First-principles data

[rVV10] C20H12N4S4 in C2/c, at 1 GPa: volume = 10 Å^3/atom; vs experiment: C20H12N4S4 (C2/c) at ambient pressure: volume 11.37 Å³/atom (293 K, diffraction)
[optB88-vdW] MgScTi4Co6 in I4/mmm: computed energy band gap = 0.0 eV
[PBEsol+DMFT] RuCoNi2Si8 in R-3m: largest long-lived d-shell local moment in the paramagnetic state = 0.027 μ_B, largest instantaneous d-shell magnetic moment = 1.342 μ_B, quasiparticle mass enhancement factor m*/mb = 1.057
[CHGNet 0.3.0+D3(BJ) (machine-learned potential)] double perovskite Ba2ZnMoO6: volume = 14 Å^3/atom
[PET-OMat-S (machine-learned potential)] Zr3PdNi3As4 in Pm: volume = 17 Å^3/atom
[MACE-MPA-0 (machine-learned potential)] SrPdBi2O6 in R3 (remark: doubtful: the cell is unstable against strain in DFT): elastic stiffness constant C44 = 33.46 GPa, Hill-averaged Poisson ratio = 0.412, polycrystalline longitudinal elastic wave velocity vl = 3.905 km/s, isotropic aggregate VS = 1.509 km/s, elastic Debye temperature θD = 204.3 K
[HSE06] NaCl3 in R-3m, -0.5% uniaxial strain along [1-100]: electron band mass = 0.73 m₀
[PET-OMat-S+D3(BJ) (machine-learned potential)] LiYI4 in C2/m: volume = 36 Å^3/atom
[PET-OMat-S (machine-learned potential)] Cd5ZnS2Te4 in Cm, +3% biaxial strain in the (001) plane, other dimensions held: strain energy = 15.51 meV per atom, average in-plane stress (tensile positive) = 2.467 GPa
[EAM (force field)] Ag2Al in Pmmn: volume = 17 Å^3/atom
[LDA] C16H28N2O2Zn in C2 (remark: doubtful: the cell isn't fully relaxed): volume = 8 Å^3/atom; vs experiment: volume 8.84 Å³/atom (110 K, diffraction)
[PBEsol] MnAl2Pb in P63/mmc: volume = 17 Å^3/atom
[vdW-DF] Ca8Pd6CuAg in Fmm2, -4.5% biaxial strain in the (100) plane: electronic density of states near the Fermi level (within about 0.4 eV) = 0.397 states/eV per atom
[vdW-DF-C09] BaCaMo2O8 in I-4 (remark: doubtful): reciprocal of the direction-averaged inverse hole effective mass = 2.546 m₀
[optPBE-vdW] Y2ScNbO7 in Cmcm (remark: doubtful): electron band mass = 1.71 m₀
[PBEsol] ordered Na0.8Li0.2I in R-3m: electron band mass = 0.26 m₀
[rev-vdW-DF2] WMoS2Se2 in P-6m2: ΔHf = -0.8 eV atom⁻¹
[HSE06] Cs2InF5 in P4/mmm, -0.75% biaxial strain in the (001) plane: volume = 24 Å^3/atom
[OFR2] Mn2CoSn in F-43m, at 20 GPa (remark: doubtful): computed energy band gap = 0.0 eV
[PBEsol] In2Ga2P3Sb in Cm, -3% biaxial strain in the (010) plane: lattice parameter along the a axis = 13.34 angstrom, b = 4.199 angstrom, unit-cell parameter c = 6.931 angstrom, mass per unit volume = 5.068 g cm⁻³, average nearest-neighbor distance ⟨dNN⟩ = 2.428 angstrom, minimum distance from In to its nearest neighbors = 2.463 angstrom
[WC] Ti2Mo2Ru in I4/mmm: computed energy band gap = 0.0 eV
[r2SCAN+D3(BJ)-ATM] Li10Zn4O9 in P42/nmc, +0.5% biaxial strain in the (001) plane: volume = 9 Å^3/atom
[HSE06] Ni4AgPdSn8 in C2/m, -3% biaxial strain in the (001) plane: volume = 19 Å^3/atom
[r2SCAN] TaPbSe2 in P63/mmc: ΔHf = -0.8 eV atom⁻¹
[r2SCAN] MgPbSnSe3 in P3m1: elastic Debye temperature θD = 242.3 K
[SCAN] Ga2AsBi in I-42d: ΔHf = -0.2 eV atom⁻¹
[HSE06+D3] C22H18B2 in P21/c, at 8 GPa: lattice parameter along the a axis = 3.459 angstrom, b = 9.655 angstrom, unit-cell parameter c = 17.80 angstrom, mass per unit volume = 1.701 g cm⁻³, average nearest-neighbor distance ⟨dNN⟩ = 1.159 angstrom, minimum distance from H to its nearest neighbors = 1.074 angstrom
[r2SCAN+D3(BJ)] TaS2 in Fmm2: volume = 20 Å^3/atom; vs experiment: TaS2 (P63/mmc): volume 19.18 Å³/atom (diffraction)
[r2SCAN] Ca4Ga3Ge in Pmm2: ΔHf = -0.6 eV atom⁻¹
[HSE06] In4GeS3 in I4/mmm, at 2 GPa: electronic density of states near the Fermi level (within about 0.2 eV) = 0.220 states/eV per atom
[TASK] Y6WS12 in R-3, -1.6% biaxial strain in the (0001) plane: electron band mass = 0.97 m₀
[HSEsol] MnFe2PdCo2 in P4mm: net spin moment = 2.4 μB per atom